Task: estimate the PBEsol result for Ta_Ti (site 2 of 2) in hafnium titanium oxide (HfTi3O8) (space group Immm, orthorhombic) (1 out of 9).
Answer: calculated largest energy gap near the Fermi level 2.162 eV and calculated occupied-unoccupied gap 0.000 eV

Q: What does PBEsol give for P_As⁰ in In2AlGaP3As (space group Amm2, orthorhombic) (supercell size: 32 atoms)?
A: The calculated largest energy gap near the Fermi level is 0.764 eV and the calculated occupied-unoccupied gap is 0.764 eV.

Q: What does PBE give for Si_In in indium orthotantalate (InTaO4) (space group Cmmm, orthorhombic) (+2% biaxial strain in the (100) plane ({110} in the parent tetragonal cell), 1/4 doping)?
A: The calculated largest energy gap near the Fermi level is 2.106 eV and the calculated occupied-unoccupied gap is 0.018 eV.

Q: What does HSE06@PBE give for a neutral Ga vacancy (site 2 of 2) in InGa2AlO6 (space group Cm) (30-atom cell)?
A: The calculated largest energy gap near the Fermi level is 1.337 eV, the calculated occupied-unoccupied gap is 0.611 eV, the total spin moment per cell is 3 Bohr magnetons and the largest on-site spin moment is 0.458 Bohr magnetons.

Task: estimate the HSE06@PBE result for Ga_In⁰ (site 1 of 4) in indium gallium nitride (In5Ga3N8) (space group P-4, tetragonal) (supercell size: 32 atoms).
Answer: calculated largest energy gap near the Fermi level 1.028 eV and calculated occupied-unoccupied gap 1.028 eV

Q: What does HSE03 give for calcium cadmium phosphide (CaCd2P2) (space group P-3m1, trigonal)?
A: The calculated largest energy gap near the Fermi level is 1.589 eV and the calculated occupied-unoccupied gap is 1.589 eV.
In experiments on it, the band gap is 1.58 eV (powder, photoluminescence).

Task: estimate the r2SCAN+rVV10 result for GeBi3SbTe7 (space group P3m1, trigonal).
Answer: calculated largest energy gap near the Fermi level 0.648 eV and calculated occupied-unoccupied gap 0.648 eV

Q: What does SCAN give for B substituting for Si (site 2 of 2) in α-Si3N4 (space group P31c) (1 in 12) (remark: doubtful: the moment doesn't fit the electron count, so bands are partly filled on this k-mesh)?
A: The calculated largest energy gap near the Fermi level is 5.194 eV and the calculated occupied-unoccupied gap is 0.000 eV.
In the lab, undoped Si3N4 (P31c) shows an optical gap of 5.6 eV (powder, diffuse reflectance edge).

Q: What does HSE06 give for magnesium cadmium sulfide (Mg3CdS4) (space group R3m, rhombohedral) (biaxially strained by -1.5% in the (111) plane)?
A: The calculated largest energy gap near the Fermi level is 3.845 eV and the calculated occupied-unoccupied gap is 3.845 eV.

Task: estimate the PBE0 result for Y3C2I (space group P-3m1).
Answer: calculated largest energy gap near the Fermi level 1.765 eV and calculated occupied-unoccupied gap 1.765 eV

Q: What does HSE06@PBE give for N_O in t-zirconium(IV) oxide (1 out of 16)?
A: The calculated largest energy gap near the Fermi level is 3.048 eV, the calculated occupied-unoccupied gap is 1.623 eV, the total spin moment per cell is 1 Bohr magnetons and the largest on-site spin moment is 0.227 Bohr magnetons.
In the lab, undoped ZrO2 (tetragonal, P42/nmc) shows a band gap of 5.8 eV.

Q: What does r2SCAN+D3(BJ) give for Cl_Se in 1T-stannic selenide (1 out of 18)?
A: The calculated largest energy gap near the Fermi level is 0.962 eV and the calculated occupied-unoccupied gap is 0.000 eV.
Experiment gives undoped SnSe2 (CdI2 type (C6), P-3m1) a band gap of 1.0 eV (indirect).

Q: What does r2SCAN+D3(BJ)-ATM give for tungsten molybdenum sulfide (W3MoS8) (space group Pmm2, orthorhombic)?
A: The calculated largest energy gap near the Fermi level is 0.907 eV and the calculated occupied-unoccupied gap is 0.907 eV.
Measurements on Mo0.25W0.75S2 (alloy, P63/mmc) find a band gap of 2.27 eV (1 layer, 300 K, scanning tunnelling spectroscopy).

Task: estimate the PBEsol result for As substituting for P in NbPO5 (space group P4/nmm) (1 in 4).
Answer: calculated largest energy gap near the Fermi level 3.263 eV and calculated occupied-unoccupied gap 3.263 eV

Q: What does PBE+D3 give for Ge_Al (site 1 of 2) in indium gallium aluminum oxide (InGaAl2O6) (space group R3, rhombohedral) (1 out of 8)?
A: The calculated largest energy gap near the Fermi level is 2.483 eV and the calculated occupied-unoccupied gap is 0.000 eV.

Task: estimate the HSE06@PBE result for magnesium zinc oxide (Mg3ZnO4) (space group Pm, monoclinic).
Answer: calculated largest energy gap near the Fermi level 4.386 eV and calculated occupied-unoccupied gap 4.386 eV

Q: What does PBE give for Mg7Ge7C2N12 (space group R-3, rhombohedral) (well-separated dopants)?
A: The calculated largest energy gap near the Fermi level is 1.851 eV and the calculated occupied-unoccupied gap is 0.000 eV.

Task: estimate the PBE result for N_i⁰ in yttrium scandium indium nitride (YSc2InN4) (space group Pmm2, orthorhombic) (supercell size: 32 atoms).
Answer: calculated largest energy gap near the Fermi level 0.456 eV and calculated occupied-unoccupied gap 0.000 eV

Task: estimate the rev-vdW-DF2 result for Al_i⁰ in gallium aluminum antimonide (GaAl5Sb6) (space group P3m1, trigonal) (supercell size: 48 atoms).
Answer: calculated largest energy gap near the Fermi level 0.569 eV and calculated occupied-unoccupied gap 0.000 eV

Q: What does r2SCAN+rVV10 give for In substituting for Sn in SnGeS4 (space group P3m1) (1 in 4)?
A: The calculated largest energy gap near the Fermi level is 0.406 eV and the calculated occupied-unoccupied gap is 0.000 eV.

Task: estimate the MS2 result for potassium magnesium hydride (K2MgH4) (space group I4/mmm, tetragonal) (biaxially strained by +3.6% in the (001) plane).
Answer: calculated largest energy gap near the Fermi level 3.963 eV and calculated occupied-unoccupied gap 3.963 eV

Q: What does PBE0 give for Li3As (space group P6/mmm)?
A: The calculated largest energy gap near the Fermi level is 2.186 eV and the calculated occupied-unoccupied gap is 2.186 eV.

Q: What does PBE give for Ga6P5As (space group Cm)?
A: The calculated largest energy gap near the Fermi level is 0.669 eV and the calculated occupied-unoccupied gap is 0.669 eV.

Task: estimate the HSE06 result for Hf2ZrS3Se3 (space group P3m1, trigonal).
Answer: calculated largest energy gap near the Fermi level 1.325 eV and calculated occupied-unoccupied gap 1.325 eV